With r²SCAN+U, we obtain for Mn4Nb2O9 (space group P-3c1) a bulk modulus B_0 of 155 GPa. As measured, it has a bulk modulus of 145.9 GPa (powder, high-pressure synchrotron XRD).
Calculations on Mg3Zn11O14 (space group R3) with r²SCAN+rVV10 yield a bulk modulus B_0 of 191 GPa.
Calculations on Gd2HfO6Sr (space group Cmc21, orthorhombic) with DFT-r2SCAN yield a bulk modulus B_0 of 122 GPa.
Calculations on Cs3KLi2O8P2 (space group P1, triclinic) with DFT-r2SCAN yield a bulk modulus B_0 of 49 GPa.
Calculations on tetrapalladium sulfide (space group P-421c, tetragonal) with DFT-r2SCAN yield a bulk modulus B_0 of 157 GPa.
Calculations on RuTa4 (space group I4/m, tetragonal) with DFT-r2SCAN yield a bulk modulus B_0 of 230 GPa.
Calculations on C5Hf2MoNbZr (space group P63mc, hexagonal) with DFT-r2SCAN yield a bulk modulus B_0 of 278 GPa.
With DFT-r2SCAN, we obtain for Ca2LaMg2Ge2O8(AsO4) (space group I41/acd) a bulk modulus B_0 of 127 GPa.
Calculations on NaMgAs (space group P4/nmm) with DFT-r2SCAN yield a bulk modulus B_0 of 37 GPa.
With DFT-r2SCAN, we obtain for Br8Cl4SiZr6 (space group P-1, triclinic) a bulk modulus B_0 of 24 GPa.
Calculations on Rb2Sr3Si4Te4O24 (space group R-3) with r²SCAN+rVV10 yield a bulk modulus B_0 of 105 GPa.
With DFT-r2SCAN, we obtain for langbeinite (sulfate of potash magnesia) a bulk modulus B_0 of 59 GPa.